Crystal; Space group; Case; Theory; Remark; Result; expt.
Rh2Sn3Ge; Fmm2; -; DFT-PBEsol; -; lowest optical phonon at the zone centre (negative if imaginary) 64.35 cm⁻¹; -
BaAg2TiF8; P2/m; +0.75% biaxial strain in the (100) plane; DFT-PBEsol; -; "lowest optical phonon at the zone centre (negative if imaginary) 33.57 cm⁻¹; mean electronic relative permittivity 2.990; long-wavelength refractive index (mean over directions) 1.729"; -
Zr2AgSi; P4/mmm; -; DFT (r2SCAN); -; "density 7.142 g/cm³; mean distance to the nearest neighbour 2.875 Å; lattice constant a 3.007 Å; lattice constant c 8.188 Å; mean distance from the Si site to its 12 nearest neighbours 2.889 Å"; -
BeZn3SSe3; P3m1; -; DD-RSH-CAM; -; calculated smallest direct gap 3.504 eV; -
Sc2Zn2Sn; Cmmm; -; vdW-DF3-opt1; -; energy of formation -0.5 eV/atom; -
MnRuPdAl; F-43m; -; r2SCAN+SOC; not the ground state; "density of states within about 0.2 eV of the Fermi level 0.457 states/eV per atom; largest spin moment on one atom 3.728 μB; largest orbital moment on one atom, in size 0.033 μB"; -
MgZn3Se3Te; Amm2; +3% (001) biaxial strain; DFT-PBEsol; doubtful; "mean electronic relative permittivity 7.203; long-wavelength refractive index (mean over directions) 2.684"; -
LiHfPtIn; F-43m; cell parameters taken from LiHfPtAl; DFT (r2SCAN); -; "mean distance to the nearest neighbour 2.719 Å; mean distance from the In site to its 8 nearest neighbours 2.719 Å"; -
Ca2LaN2; R-3m; -; rVV10; -; "density of states within about 0.2 eV of the Fermi level 0.194 states/eV per atom; shear modulus (Hill average) 17.37 GPa; Young's modulus (Hill average) 46.48 GPa; elastic constant C11 130.2 GPa; elastic constant C12 38.20 GPa; elastic constant C13 13.10 GPa"; -
Sr2Au; Cmce; cell parameters taken from Ba2Au; DFT (r2SCAN); -; calculated band gap 0.0 eV; -
LaVO4; I41/a; at 1.5 GPa; DFT (r2SCAN); without LO-TO splitting; top optical phonon 857 cm-1; LaVO4 (monoclinic monazite, P21/c) at ambient pressure: highest zone-centre phonon = 874.1 cm⁻¹ (powder, 300 K, Raman spectroscopy)
B20 PtAl; P213; +3.6% uniaxial strain along [111], other dimensions held; MEAM (force field); without LO-TO splitting; top optical phonon 417 cm-1; -
RbNaAl2Si2; P4mm; -; PET-OMat-S (machine-learned potential); -; bulk modulus 15 GPa; -
Lu2S3; C2/c; -; AM05; -; calculated smallest direct gap 1.707 eV; -
CoNi2InSb; P3m1; -; hybrid DFT (HSE06); -; density of states within about 0.2 eV of the Fermi level 0.486 states/eV per atom; -
AgAl3As2Te2; P-4m2; -; DFT-PBEsol; doubtful; "mean electronic relative permittivity 9.756; mean lattice thermal conductivity at 300 K 3.544 W/(m K); lattice thermal conductivity along the c axis at 300 K 1.542 W/(m K); mean lattice thermal conductivity at 300 K with a single isotope of each element 3.573 W/(m K); long-wavelength refractive index (mean over directions) 3.123"; -
RbAlSe2; R-3m; -; DFT (r2SCAN); -; volume 25 Å³/atom; -
RbY2TlS4; P-6m2; -; hybrid DFT (HSE06); -; calculated band gap 2.9 eV; -
CuInO2; R-3m; cell parameters taken from CuTlO2; HISS; -; calculated smallest direct gap 3.230 eV; -
Ag4Mg2InGa; P4/mmm; -; PET-OMat-S (machine-learned potential); -; lowest optical phonon at the zone centre (negative if imaginary) 19.81 cm⁻¹; -
MgZnSiO4; Cmc21; -; DFT-PBEsol; -; static permittivity 16; -
Ir2CuZn; P4mm; -; hybrid DFT (HSE06); -; lowest optical phonon at the zone centre (negative if imaginary) 109.6 cm⁻¹; -
KLiZnTe2; I-4m2; -; DFT-PBEsol; -; energy of formation -0.8 eV/atom; -
MgCd2ZnS4; Pmm2; -; PET-MAD-S 1.6+D3(BJ) (machine-learned potential); without LO-TO splitting; top optical phonon 360 cm-1; -
CdHg3S3Te; Pmn21; -; DFT (LDA); -; energy of formation -0.3 eV/atom; -
ScZrV2Sb2; I4mm; -; DFT (r2SCAN); -; "lattice constant a 3.979 Å; lattice constant c 14.73 Å; density 6.858 g/cm³; mean distance to the nearest neighbour 2.799 Å"; -
InAl4N2As3; R3m; -; DFT (r2SCAN); -; "density of states within about 0.2 eV of the Fermi level 0.055 states/eV per atom; shear modulus (Hill average) 32.69 GPa; Young's modulus (Hill average) 87.85 GPa; elastic constant C11 129.2 GPa; elastic constant C12 87.38 GPa; elastic constant C13 51.89 GPa"; -
K3Na3H4F2; Cm; -; hybrid DFT (HSE06); doubtful: it includes the strain energy of another functional's geometry; energy of formation -1.0 eV/atom; -
BaPt3Cu2; P6/mmm; -; AM05; -; energy of formation -0.5 eV/atom; -
cubic double perovskite Ba2LuBiO6; -; -; DFT (LDA); -; energy of formation -2.8 eV/atom; -
Sr2MnSnO6; I4/m; +2.4% (001) biaxial strain; AK13; -; net moment 0.3 μB/atom; -
SnTi2Se6; C2/m; -; hybrid DFT (HSE06); -; calculated smallest direct gap 0.789 eV; -